First-principles data

We ran DFT (r2SCAN) on the (11-24) Ni2In-type Zr2Al surface and found that its E_vac − E_F is 3.74 eV.

We ran DFT (r2SCAN) on the (130) ScZr2Ni surface (Cmcm, #63) (nonmagnetic calculation) and found that its E_vac − E_F is 3.61 eV.

When the (11-22) Nb2Ni3Ga surface (P63/mmc, #194) is calculated with DFT (r2SCAN), the E_vac − E_F is 4.43 eV.

We ran DFT (PBEsol) on the (130) surface of NdMg5Ni (Cmcm) (no spin) and found that its E_vac − E_F is 3.49 eV.

When the (11-22) SmIr3B2 surface (P6/mmm, #191) is calculated with DFT (r2SCAN), the E_vac − E_F is 4.02 eV.

We ran DFT (r2SCAN) on the (110) surface of ThGe2 (Cmmm) and found that its E_vac − E_F is 4.34 eV.

We ran DFT (r2SCAN) on the (01-15) surface of Ti2NbMo2 (R-3m) and found that its E_vac − E_F is 4.49 eV.

When the (201) surface of LaPt2Si2 (P4/nmm) is calculated with r2SCAN+rVV10, the E_vac − E_F is 3.44 eV.

We ran DFT (r2SCAN) on the (110) surface of ZrSb2 (Pnnm) and found that its E_vac − E_F is 4.55 eV.

When the (111) Cu5Au4Al surface (P4/m, #83) is calculated with DFT (r2SCAN), the E_vac − E_F is 4.65 eV.

When the (113) Mg3RhSn surface (Cmcm, #63) is calculated with DFT (PBEsol), the E_vac − E_F is 3.92 eV.

We ran r2SCAN+rVV10 on the (130) surface of Zr3Si (P42/n) and found that its E_vac − E_F is 3.65 eV.

We ran DFT (r2SCAN) on the (221) surface of CoPd3 (Pm-3m) and found that its E_vac − E_F is 4.72 eV.

When the (10-11) hexagonal close-packed Lu surface is calculated with r2SCAN+rVV10, the E_vac − E_F is 3.44 eV. Measurements on Lu (P63/mmc) find a work function of 3.3 eV (experimental value quoted from Michaelson's 1977 compilation).

When the (11-2) surface of Ti2Ta4Nb5 (P-1) is calculated with DFT (r2SCAN), the E_vac − E_F is 4.64 eV.

When the (105) Nb3Cu2 surface (I4/mmm, #139) is calculated with DFT (PBEsol), the E_vac − E_F is 4.47 eV.

We ran DFT (r2SCAN) on the (101) Mn2Pd3Sn surface (C2/m, #12) and found that its E_vac − E_F is 4.16 eV.

We ran DFT (r2SCAN) on the (100) surface of SrPt2InGe (P4/nmm) and found that its E_vac − E_F is 3.75 eV.

We ran r2SCAN+rVV10 on the (010) Cu2GeTe3 surface (Imm2, #44) and found that its E_vac − E_F is 4.67 eV.

We ran DFT (r2SCAN) on the (10-14) CeSiO surface (R-3m, #166) and found that its E_vac − E_F is 3.47 eV.

When the (10-10) surface of hcp Sc (P63/mmc) is calculated with DFT (r2SCAN), the E_vac − E_F is 3.59 eV. Experiment gives Sc (hcp, P63/mmc) a work function of 3.5 eV.

We ran r2SCAN+rVV10 on the (110) InSb2Te surface (P4/mmm, #123) and found that its E_vac − E_F is 4.28 eV.

When the (101) Ho2SnTe surface (I41/amd, #141) is calculated with DFT (r2SCAN), the E_vac − E_F is 3.60 eV.

We ran DFT (r2SCAN) on the (01-12) LiCa2Pd3 surface (R-3m, #166) and found that its E_vac − E_F is 3.01 eV.